r²SCAN+D3(BJ)-ATM run on Au2Pt in Immm, No. 71, with the lattice vectors of Rh2Pt finished: electronic DOS in a window of about ±0.2 eV centered on the Fermi energy = 0.315 states/eV per atom, mean magnitude of the group velocity on the Fermi surface = 9.816 10⁵ m/s, ħω_p (directional average) = 7.937 eV, bulk resistivity × MFP, directional mean = 8.451 10⁻¹⁶ Ω m²
HSE06 hybrid DFT run on GaVO4 in F-43m, No. 216 finished: calculated direct band gap = 5.567 eV
DFT (PBEsol) run on Ca3ZnO in Pm-3m, No. 221 finished: ν_VRH = 0.224, longitudinal sound velocity vl (polycrystalline) = 5.603 km/s, vt (polycrystal) = 3.340 km/s, elastic Debye temperature θD = 395.0 K
DFT (PBEsol) run on Cs3TlCl4 in I4/mmm, No. 139 finished: elastic Debye temperature θD = 128.9 K
DFT (PBEsol) run on LaRhPdAu in Pmmm, No. 47 finished: electronic DOS in a window of about ±0.2 eV centered on the Fermi energy = 0.430 states/eV per atom, mean magnitude of the group velocity on the Fermi surface = 4.999 10⁵ m/s, Voigt–Reuss–Hill shear modulus = 51.98 GPa, Young's modulus (Voigt–Reuss–Hill average) = 138.5 GPa, ħω_p (directional average) = 4.463 eV, bulk resistivity × MFP, directional mean = 15.25 10⁻¹⁶ Ω m²
DFT-LDA run on SiO2 in Pna21 finished: calculated band gap = 5.68 eV; vs expt.: SiO2 (amorphous, fused silica): band gap 8.9 eV
DFT-LDA run on RbMgH2F in P4/mmm, No. 123, +1.5% axial strain in the [110] direction finished: ΔE vs. the undeformed cell = 0.920 meV per atom, σ (uniaxial, tension positive) = 1.521 GPa
DFT-LDA run on LiNCO in R-3, No. 148 finished: calculated band gap = 4.91 eV
r²SCAN+D3(BJ) run on Sr4Ti3O10 in I4/mmm, +1% biaxial strain in the (001) plane finished: V/N = 12.7 Å³ per atom
LDA+SOC run on RuPd2Al3 in P4/mmm, No. 123 finished: calculated band gap = 0.00 eV
SG4 run on CoSn2 in I4/mcm, No. 140, -1.5% axial strain in the [110] direction finished: V/N = 17.5 Å³ per atom; vs expt.: unstrained CoSn2 (I4/mcm): volume 18.42 Å³/atom (diffraction)
HSE06 hybrid DFT run on InAl4N5 in I-4m2, No. 119 (remark: without LO-TO splitting) finished: highest-frequency Γ mode without LO–TO splitting = 835 cm-1
PET-OMAD-S (machine-learned potential) run on YRu6P4 in P-6m2, No. 187 finished: minimum optical phonon frequency ω_min at the Γ point (imaginary modes negative) = 78.33 cm-1
HSEsol run on InNiSb in F-43m, No. 216 finished: calculated band gap = 0.00 eV
PET-OMat-S (machine-learned potential) run on Ac2SeSBr2 in P-4m2, No. 115 finished: K0 = 43 GPa
MACE-MPA-0 (machine-learned potential) run on BaPb2SnTe4 in P4/mmm, No. 123 finished: V/N = 37.1 Å³ per atom
HSE06 hybrid DFT run on SnGe7C2 in I-4m2, No. 119, (100)-plane biaxial strain: +2% (remark: doubtful) finished: electronic DOS in a window of about ±0.2 eV centered on the Fermi energy = 0.151 states/eV per atom
DFT (PBEsol) run on half-Heusler MgPtSb, (110)-plane biaxial strain: +1% finished: V/N = 20.8 Å³ per atom
HSE06 hybrid DFT run on VSiO2 in R-3m, No. 166 finished: calculated band gap = 0.00 eV
DFT (PBEsol) run on ScPtCoIn in F-43m finished: elastic stiffness constant C12 = 126.6 GPa, elastic stiffness constant C44 = 87.37 GPa, highest spin moment of any atom = 1.095 μ_B, ν_VRH = 0.323, longitudinal sound velocity vl (polycrystalline) = 4.625 km/s, vt (polycrystal) = 2.367 km/s
MS-PBEl run on In3AuSb4 in I-42m finished: electronic DOS in a window of about ±0.2 eV centered on the Fermi energy = 0.506 states/eV per atom
PET-MAD-S 1.6 (machine-learned potential) run on Sr3MgAg2 in P4/mmm, No. 123 finished: V/N = 31.7 Å³ per atom
TASK run on In5P2As2Sb in I-4m2, No. 119 finished: calculated direct band gap = 0.656 eV
r²SCAN+SOC run on Zr3MoSi2 in Cmmm, No. 65 finished: electronic DOS in a window of about ±0.2 eV centered on the Fermi energy = 0.666 states/eV per atom
DFT (PBEsol) run on BeNaAgSiSe4 in I-4, No. 82, -2.4% axial strain in the [110] direction finished: V/N = 22.4 Å³ per atom
DFT-LDA run on Y2ZnIn in Fm-3m, No. 225, (110)-plane biaxial strain: +1.5% (remark: without LO-TO splitting) finished: highest-frequency Γ mode without LO–TO splitting = 161 cm-1
r2SCAN meta-GGA run on BeMgZn2S4 in P-42m, No. 111, (100)-plane biaxial strain: -1.5% (remark: without LO-TO splitting) finished: highest-frequency Γ mode without LO–TO splitting = 497 cm-1
MS2 run on CsAu3Te2 in P-3m1, No. 164 (remark: doubtful) finished: average electron effective mass = 0.35 m_e
PET-OMAD-S (machine-learned potential) run on HfNbN in Cmmm, No. 65 (remark: without LO-TO splitting) finished: highest-frequency Γ mode without LO–TO splitting = 604 cm-1
BEEF-vdW run on WMnFeAl in F-43m, No. 216 finished: minimum optical phonon frequency ω_min at the Γ point (imaginary modes negative) = 184.3 cm-1
GW (G0W0@HSE06) run on TlInSeI6 in I-4, No. 82 finished: calculated band gap = 2.15 eV
r2SCAN meta-GGA run on AuAlSe2 in I-42d, No. 122 finished: E_form = -0.56 eV atom⁻¹